| compound | space group | case | functional | remark | result | lab value |
|---|---|---|---|---|---|---|
| ZnAu2Zr (111) | Fm-3m | - | DFT-r2SCAN | - | E_vac − EF 4.62 eV | - |
| Si: the Si(001) surface with 1 N and 3 H added, structure 5633ed | - | - | PBEsol | - | energy referenced to the starting point -1.29 eV | - |
| monoclinic MoRb2O4 | - | - | DFT-r2SCAN | - | V/N 20.2 Å3/atom | volume 20.24 Å³/atom (diffraction) |
| YSrTe2 (10-14) | R-3m | - | DFT-PBE | - | surface formation energy 0.33 J m-2 | - |
| Pd2Pb2Ge | Pnnm | (100) surface | r2SCAN+rVV10 | - | surface formation energy 0.41 J m-2 | - |
| Pt/Ir(111) at +1% strain, 150 °C, 10000 Pa | - | - | PBE | counted from water less hydrogen | energy of oxygen in the adsorbed state 1.74 eV | - |
| BeKP | P4/nmm | - | r2SCAN+rVV10 | - | enthalpy of formation -0.51 eV per atom | - |
| La2C | R-3m | - | DFT-r2SCAN | - | V/N 28.0 Å3/atom | - |
| rhodium (111) facet subjected to a strain of −2% | - | - | RPBE | - | E_exch with layer 2 (minimum) 0.00 eV; ΔE(OH) − ΔE_scaling(OH) 0.04 eV | - |
| Al2Ni2Si | P-3m1 | - | DFT-r2SCAN | - | V/N 12.9 Å3/atom | - |
| RuCaSi | P4/nmm | - | DFT-PBE | - | enthalpy of formation -0.65 eV per atom | - |
| cubic AlN, doped with 10^16.4 cm⁻³ Mg, grown at 1400 °C with anion share 1 and 10^0 bar of hydrogen, annealed at 1400 °C | - | - | r2SCAN | hydrogen from H2 or its compound with the anion, whichever gives it the lower chemical potential | Fermi level at 300 K 0.288 eV; acceptor depth 0.300 eV; common logarithm of the solubility per cubic centimeter 19.07; μ − μ_sat -1.71 eV | - |
| HfGeTe | P4/nmm | - | DFT-r2SCAN | - | V/N 21.4 Å3/atom | volume 21.22 Å³/atom (diffraction) |
| Na2MgPb | P63/mmc | - | DFT-r2SCAN | - | calculated electronic band gap 0.00 eV | band gap 0 eV (metallic, no gap) |
| TaAg2KS4 | I-42m | - | DFT-HSE06 | - | calculated minimum direct band gap 2.92 eV | - |
| RbTaO3 | P4mm | - | DFT-r2SCAN | - | ρ 6.44 g cm⁻³; atomisation energy per atom 6.27 eV per atom | - |